## ZrTiSe4 (space group P-4m2), at 4.5 GPa
DFT-PBEsol results
cell volume per atom: 20.9 Å^3/atom
observed: ZrTiSe4 (P2/m) at ambient pressure: volume = 23.13 Å³/atom (diffraction)

## AlB5N6 (space group P-62m), +1.5% uniaxial strain along [1-100]
rev-vdW-DF2 results
cell volume per atom: 9.7 Å^3/atom

## La2YAl3O9 (space group Cmmm)
SevenNet-0 (machine-learned potential) results
cell volume per atom: 10.8 Å^3/atom

## BiSbSeTe2 (space group R3m)
PBE+D3(BJ) results
cell volume per atom: 30.5 Å^3/atom